First-principles data

| Compound | Space group | System | lab value | Functional | Remark | Result |
|---|---|---|---|---|---|---|
| CuAs2O4 | P42/mbc | - | - | r2SCAN meta-GGA | - | formation energy per atom -1.13 eV atom⁻¹ |
| MgO | Fm-3m, cubic | - | bulk modulus 160.3 GPa (periclase) | DFT (PBEsol) | - | bulk modulus K 158 GPa |
| Na2Ti2As2O | I4/mmm, tetragonal | - | - | AM05 | - | volume per atom 17.7 A^3/atom |
| wurtzite-stannite Li2CdGeS4 | - | - | - | PBE+D3 | - | formation energy per atom -0.90 eV atom⁻¹ |
| wolframite-type MgMoO4 | P2/c | - | - | DFT (PBE) | - | lattice parameter along the a axis 4.740 Å; cell length b 5.775 Å; unit-cell edge length c 4.929 Å; β 90.12 degrees |
| hexagonal La2O3 | P-3m1 | - | bulk modulus 113 GPa (powder, high-pressure equation of state) | r²SCAN+D3, Reuss's bound, as under hydrostatic pressure | - | bulk modulus K 118 GPa |
| V2CAs | P63/mmc, hexagonal | - | - | vdW-DF3-opt2 | - | formation energy per atom -0.60 eV atom⁻¹ |
| NaAsS2 | P21/c | - | band gap 2.23 eV | MS2 | - | calculated minimum direct band gap 1.59 eV |
| tetragonal Heusler Rh2FeSn | - | - | - | PBE0 | - | Rh spin moment 0.42 μB; Fe spin moment 3.62 μB |
| vacancy-ordered layered perovskite Cs3Bi2Br9 | - | - | volume 38.79 Å³/atom (diffraction) | B3LYP | - | volume per atom 44.4 A^3/atom |
| c-Si | - | - | volume 20.02 Å³/atom (298 K, diffraction) | rVV10 | - | volume per atom 20.7 A^3/atom |
| Ag7PbP3S12 | P21/c | - | - | HSE06 hybrid DFT | it relaxed far from the starting structure | calculated minimum direct band gap 2.83 eV |
| TlGaTe2 | I4/mcm, tetragonal | - | a = 8.43, c = 6.858 Å (TlSe type, 298 K, X-ray powder diffraction) | optB86b-vdW | - | lattice parameter along the a axis 8.445 Å; unit-cell edge length c 6.876 Å |
| δ-CsPbI3 | Pnma, orthorhombic | lattice parameters and atomic positions from r2SCAN+rVV10 | - | G0W0 from HSE06 | - | calculated bandgap energy 4.08 eV |
| Ni4B3 | Pnma, orthorhombic | - | a = 11.954, b = 2.982, c = 6.568 Å (diffraction, on the paper's own axes) | r²SCANh | - | lattice parameter along the a axis 11.809 Å; cell length b 2.966 Å; unit-cell edge length c 6.490 Å |
| β-SrCN2 | - | - | - | MS2 | - | calculated minimum direct band gap 4.24 eV |